Q: What does HSE06 give for Y3Au2In in P4/mmm (-1% biaxial strain in the (100) plane)?
A: The lowest optical phonon at the zone centre (negative if imaginary) is 47.05 cm⁻¹.

Q: What does HISS give for GaZr2 in I4/mcm?
A: The lowest optical phonon at the zone centre (negative if imaginary) is 117.7 cm⁻¹.

Task: estimate the r2SCAN+D3(BJ) result for zinc-blende gallium(III) nitride.
Answer: volume 11.6 Å³/atom
In the lab, GaN (P63mc) shows a volume of 11.52 Å³/atom (diffraction).

Task: estimate the r2SCAN+D3(BJ) result for Ba3SrO8 in Immm (remark: doubtful: it includes the strain energy of another functional's geometry).
Answer: formation energy -2.13 eV/atom

Q: What does MACE-MPA-0 (machine-learned potential) give for In3NiSe6V2 in P-62m (remark: doubtful: the cell and its end members may not have kept one structure)?
A: The energy of mixing from InVSe2 and InNiSe2 in the P-6m2 structure is 20.14 meV/atom.

Task: estimate the LDA result for Hg2MgS3 in Immm.
Answer: density of states within about 0.2 eV of the Fermi level 0.282 states/eV per atom

Q: What does MN15 give for BaO4Pb3 in I4mm ([100] axis strained uniaxially by -0.75%)?
A: The theoretical smallest direct gap is 4.607 eV.

Task: estimate the HSE06 result for CuMg5Y in P4/mmm.
Answer: theoretical band gap 0.00 eV

Task: estimate the r2SCAN+D3(BJ) result for MoS4Sn in Amm2.
Answer: lowest optical phonon at the zone centre (negative if imaginary) 27.79 cm⁻¹

Q: What does HSE06 give for AgHg2BSe4 in I-4 (+1.6% biaxial strain in the (001) plane)?
A: The theoretical band gap is 0.59 eV.

Task: estimate the HSE06 result for Na3TeF in Pm-3m (-0.8% biaxial strain in the (001) plane) (remark: without LO-TO splitting).
Answer: highest zone-center phonon frequency 247 cm-1

Q: What does r²SCAN give for LiNaS4Ta2 in P-3m1?
A: The formation energy is -1.43 eV/atom.

Q: What does Stillinger-Weber (force field) give for CdHgTe4Zn2 in Cm ([100] axis strained uniaxially by -1%)?
A: The energy relative to the unstrained cell is 0.533 meV/atom and the uniaxial stress, positive in tension is -0.541 GPa.

Task: estimate the PET-OMAD-S (machine-learned potential) result for CuGa4InSe8 in P-42m (remark: without LO-TO splitting).
Answer: highest zone-center phonon frequency 275 cm-1

Task: estimate the HSE12 result for HfSSe3Ti in P3m1 (at p = 0.5 GPa) (remark: doubtful).
Answer: theoretical band gap 0.64 eV

Q: What does MACE-MPA-0 (machine-learned potential) give for Al3Co4Ge in P4/mmm (biaxially strained by -1% in the (001) plane)?
A: The energy relative to the unstrained cell is 2.170 meV/atom and the mean in-plane stress, positive in tension is -2.975 GPa.